Computed values

* wurtzite SiGe (space group P63mc), -1.2% biaxial strain in the (11-20) plane: GGA-PBEsol (remark: without LO-TO splitting) highest-frequency Γ mode without LO–TO splitting 416 cm-1; vs experiment: Si0.5Ge0.5 (diamond-type random alloy, Fd-3m): highest zone-centre phonon 490 cm⁻¹ (film, 300 K, Raman scattering)